A15 Mo3Ir, (111) face | r²SCAN | electron work function: 4.27 eV
K2Na5F (P-3m1, no. 164), (01-13) face | r²SCAN | electron work function: 2.46 eV
six-layer hexagonal BaRuO3, (0001) face | r²SCAN | electron work function: 4.05 eV
C40 NbGe2, (0001) face | r²SCAN | electron work function: 4.30 eV
Ta5As4 (I4/m, no. 87), (210) face | r²SCAN | electron work function: 3.88 eV
VSi2 (Ccce, no. 68), (101) face | r²SCAN | electron work function: 4.70 eV; vs experimental value: VSi2 (P6422): work function = 4.63 eV (photoemission in ultrahigh vacuum)
LiNbGa2 (P4/mmm, no. 123), (111) face | GGA-PBEsol | electron work function: 4.19 eV
Ni2Be3Si (P-3m1, no. 164), (11-20) face, spin-paired calculation | GGA-PBEsol | electron work function: 5.09 eV
ZrMoN2 (Pnma, no. 62), (103) face | r²SCAN | electron work function: 3.80 eV
TaPdPt2 (I4/mmm), (112) surface | r²SCAN | electron work function: 5.07 eV
Ti2B2C (R-3m, no. 166), (01-15) face | r²SCAN | electron work function: 4.39 eV
Zr8Tc (R-3, no. 148), (0001) face | r²SCAN | electron work function: 3.07 eV
Cs2Ag3 (Immm, no. 71), (100) face | GGA-PBEsol | electron work function: 2.20 eV
RuRh3 (R-3m, no. 166), (10-11) face | GGA-PBEsol | electron work function: 5.00 eV
Heusler Cu2HfAl (Fm-3m, no. 225), (221) face | GGA-PBEsol | electron work function: 3.90 eV
Cu7Be6 (P4/m, no. 83), (321) face | r²SCAN | electron work function: 5.08 eV
Fe2Pd (I4/mmm), (102) surface | r²SCAN | electron work function: 4.37 eV
LiMg4Cd2Ga (I4/mcm, no. 140), (112) face | r²SCAN | electron work function: 3.55 eV
Sb2Te (P-3m1), (10-12) surface | r2SCAN+rVV10 | electron work function: 4.53 eV
Ti5VC4 (C2/m, no. 12), (001) face | r²SCAN | electron work function: 3.26 eV
HfTi5N6 (C2/m, no. 12), (10-1) face | r²SCAN | electron work function: 2.61 eV
Pd3Zn (P4/mmm, no. 123), (101) face | LDA | electron work function: 5.14 eV
Tc2GaAlGeSi (P4mm, no. 99), (110) face | r²SCAN | electron work function: 4.27 eV
AgSb3 (R-3m, no. 166), (10-14) face | r2SCAN+rVV10 | electron work function: 4.27 eV
ScTaB4 (P6/mmm, no. 191), (10-12) face | r²SCAN | electron work function: 4.11 eV
Li2Rh3Si5 (Ibam, no. 72), (130) face | r²SCAN | electron work function: 4.03 eV
Zr5SnTe2 (I4/mcm, no. 140), (112) face | r2SCAN+rVV10 | electron work function: 3.50 eV
Li2NiSn (F-43m, no. 216), (110) face, spin-paired calculation | r²SCAN | electron work function: 3.90 eV
ScIr2Al (Fm-3m, no. 225), (100) face | GGA-PBEsol | electron work function: 4.20 eV
Ti4ON4 (I4/m, no. 87), (110) face | GGA-PBEsol | electron work function: 3.76 eV
TaRu3C (Pm-3m, no. 221), (110) face | r²SCAN | electron work function: 4.28 eV
fcc Co, (331) face | r²SCAN | electron work function: 4.62 eV; vs experimental value: Co (fcc, Fm-3m): work function = 5 eV